Computed values

Crystal & Space group & System & Functional & Remark & Result & measured \\
\hline
Zr$_{3}$SeS$_{5}$ & R3 & -0.5% biaxial strain in the (0001) plane & rVV10 & - & lowest ω$_{opt}$(Γ) (< 0 if imaginary) 59.87 cm^-1 & - \\
HfTiN$_{2}$Br$_{2}$ & P2/m & - & r2SCAN0+SOC & doubtful: it includes the strain energy of another functional's geometry & energy relative to the composition-weighted average of TiNBr and HfNBr in their R$\bar{3}$m forms 15.62 meV/atom & - \\
La$_{4}$Ga$_{2}$Sn$_{3}$Ge$_{3}$ & C2 & - & r2SCAN & - & average of the 3 shortest interatomic distances from the Sn site 2.745 Å & - \\
CsCl-type AlRu & - & - & PBEsol & - & highest Gamma-point phonon wavenumber of the calculated cell 344.9 cm^-1; ν$_{VRH}$ 0.276; polycrystalline longitudinal sound velocity 6.816 km s⁻¹; polycrystalline shear wave velocity 3.790 km s⁻¹; θ$_{D}$ from the mean sound velocity 532.1 K & Poisson's ratio 0.28 (polycrystal, experimental column of Table 8) \\
GaSCl & P2$_{1}$/m & - & optPBE-vdW & - & V/N 25.4 Å³/atom & - \\
Ac$_{4}$SeS$_{3}$Br$_{4}$ & I$\bar{4}$2m & - & PBEsol & - & polycrystalline shear wave velocity 1.637 km s⁻¹; θ$_{D}$ from the mean sound velocity 173.9 K; directional harmonic mean hole mass ⟨1/m$_{h}$*⟩⁻¹ 0.795 m₀ & - \\
CrIr$_{3}$ & Pm$\bar{3}$m & -1.5% biaxial strain in the (110) plane & PBEsol & without LO-TO splitting & highest-frequency Γ mode without LO–TO splitting 207 cm^-1 & - \\
Mg$_{2}$CdZn$_{2}$Se$_{5}$ & R3m & - & PBEsol0 & - & theoretical minimum vertical band gap 2.910 eV & - \\
Ba3As2O8 & R-3m & - & r2SCAN & - & theoretical energy gap 5.17 eV & - \\
Li$_{2}$TlGaTe$_{4}$ & I$\bar{4}$ & +2% uniaxial strain along [001], other dimensions held & PBEsol & doubtful & static ε$_{r}$ 12.9 & - \\
Ga$_{2}$AlInAs$_{3}$Sb & Cm & -1% biaxial strain in the (100) plane & vdW-DF2 & - & V/N 28.5 Å³/atom & - \\
HfZr$_{3}$S$_{3}$Se$_{5}$ & P3m1 & - & r2SCAN+D3(BJ) & - & theoretical energy gap 0.61 eV & - \\
MgPdGa & P-6m2 & - & HSE12 & - & DOS near E$_{F}$ (about ±0.2 eV) 0.210 states/eV per atom; mean Fermi velocity ⟨v$_{F}$⟩ 11.86 10⁵ m/s & - \\
TaRh$_{2}$In & Fm$\bar{3}$m & - & MACE-MPA-0 (machine-learned potential) & doubtful: the cell is unstable against strain in DFT & second-order elastic constant C$_{11}$ 114.5 GPa; second-order elastic constant C$_{12}$ 192.7 GPa; second-order elastic constant C$_{44}$ 93.89 GPa & - \\
NbRuP & F$\bar{4}$3m & - & PBEsol & doubtful: the gap is so narrow that the bands may be inverted & directional harmonic mean hole mass ⟨1/m$_{h}$*⟩⁻¹ 0.624 m₀ & - \\
KHS & R3m & - & HSE06 & - & D$_{calc}$ 1.680 g/cm3; average nearest-neighbour interatomic distance 1.861 Å; a 4.985 Å; cell length c 9.940 Å; average of the 3 shortest interatomic distances from the K site 2.901 Å & KHS (R-3m): density 1.68 g/cm³ \\
BaMg$_{2}$CdGa & I4mm & - & PET-MAD-S 1.6 (machine-learned potential) & - & E$_{f}$ -0.32 eV atom⁻¹ & - \\
Mg$_{2}$AgInSe$_{4}$ & I$\bar{4}$2m & - & PBEsol & - & second-order elastic constant C$_{13}$ 44.06 GPa; second-order elastic constant C$_{33}$ 58.07 GPa; second-order elastic constant C$_{44}$ 20.28 GPa; ν$_{VRH}$ 0.370; polycrystalline longitudinal sound velocity 3.886 km s⁻¹; polycrystalline shear wave velocity 1.763 km s⁻¹ & - \\
RuCuSn & P4/nmm & - & MS-B86bl & - & E$_{f}$ 0.14 eV atom⁻¹ & - \\
Cs$_{2}$SeF$_{2}$Br$_{2}$Cl$_{2}$ & Fmmm & - & PBEsol & - & V/N 29.7 Å³/atom & - \\
KRbAuBr3Cl & Pm & - & PBEsol & without LO-TO splitting & highest-frequency Γ mode without LO–TO splitting 239 cm^-1 & - \\
InGa2BAs4 & R3m & -2.4% biaxial strain in the (0001) plane, other dimensions held & optB86b-vdW & - & DOS near E$_{F}$ (about ±0.2 eV) 0.034 states/eV per atom & - \\
LaSbO$_{4}$ & I4$_{1}$/a & - & PBEsol & - & directional harmonic mean hole mass ⟨1/m$_{h}$*⟩⁻¹ 3.721 m₀; G$_{H}$ 29.41 GPa; Hill-averaged Young's modulus 81.62 GPa; second-order elastic constant C$_{11}$ 197.1 GPa; second-order elastic constant C$_{12}$ 119.3 GPa & - \\
LaAuCo$_{2}$ & R3m & - & PBEsol & - & theoretical energy gap 0.00 eV & - \\